- monoclinic bismuth arsenide (BiAs) [C2/m]: r²SCAN+rVV10 K_0 31 GPa
- triclinic AcBN₂ [P1̄]: r²SCAN+rVV10 K_0 122 GPa
- V2CrNi [P42/mmc]: DFT-r2SCAN K_0 186 GPa
- rhombohedral barium arsenate (Ba₃(AsO₄)₂) [R3̄m]: DFT-r2SCAN K_0 78 GPa
- cubic InVRh₂ [Fm3̄m]: DFT-r2SCAN K_0 183 GPa
- rhombohedral Sn₂Rb₂O₃ [R3̄m]: DFT-r2SCAN K_0 30 GPa
- Ti3V2N5 [P2/c]: DFT-r2SCAN K_0 279 GPa
- Mn4IrGa [P21/m]: DFT-r2SCAN K_0 118 GPa
- orthorhombic Ga₉Fe₃La₂ [Cmcm]: DFT-r2SCAN K_0 83 GPa
- rutile-type ZrO2 [P42/mnm]: DFT-r2SCAN K_0 213 GPa [measured: ZrO2 (P21/c): bulk modulus = 187 GPa (single crystal, average of single-crystal elastic constants from Brillouin scattering)]
- Ca2BeO3 [Cmcm]: DFT-r2SCAN K_0 121 GPa
- rhombohedral Sb₂As₂Se₃ [R3̄m]: r²SCAN+D4 K_0 37 GPa
- orthorhombic SnTiO₄ [Cmmm]: DFT-r2SCAN K_0 221 GPa
- CuMoO4 [Pnma]: r²SCAN+U+rVV10 K_0 53 GPa [measured: CuMoO4 (γ, P-1): bulk modulus = 68 GPa (powder, third-order Birch-Murnaghan fit, B0' = 3.1, high-pressure XRD)]
- In18As15S4 [R3]: r²SCAN+rVV10 K_0 48 GPa
- NbWFe4 [P63mc]: DFT-r2SCAN K_0 198 GPa
- cubic RhFe₃O₆ [Ia3̄]: r²SCAN+U K_0 214 GPa
- Y2BeAl2O7 [P-421m]: DFT-r2SCAN K_0 144 GPa
- monoclinic Co₂Zn₅O₈ [Cm]: r²SCAN+U K_0 164 GPa
- rhombohedral cobalt titanate (CoTiO₃) [R3c]: r²SCAN+U K_0 194 GPa
- Nb6Mn6ZnGaSi4 [Pmm2]: DFT-r2SCAN K_0 156 GPa
- rhombohedral ZrScO₃ [R32]: DFT-r2SCAN K_0 190 GPa
- monoclinic MoGaLi₂O₄ [P2/c]: r²SCAN+U K_0 121 GPa
- cubic MoV [Pm3̄m]: DFT-r2SCAN K_0 239 GPa
- orthorhombic Co₁₇MnLa₂Ge₄Si₄ [Fmmm]: DFT-r2SCAN K_0 168 GPa
- monoclinic Fe₂AgNaS₄ [P2₁]: DFT-r2SCAN K_0 33 GPa
- tetragonal BaGeSb₂ [I4̄2d]: DFT-r2SCAN K_0 32 GPa
- cubic Ta₂Mn₂Ba₃O₁₂ [Pn3̄m]: r²SCAN+U K_0 181 GPa
- Co2N [Cmmm]: DFT-r2SCAN K_0 203 GPa
- Hf2Nb2Fe4Ge3Si4 [Cmm2]: DFT-r2SCAN K_0 136 GPa
- triclinic SrCsSi₂NH₆F₂₂ [P1]: DFT-r2SCAN K_0 16 GPa
- tetragonal AuMn₂ [I4/mmm]: DFT-r2SCAN K_0 112 GPa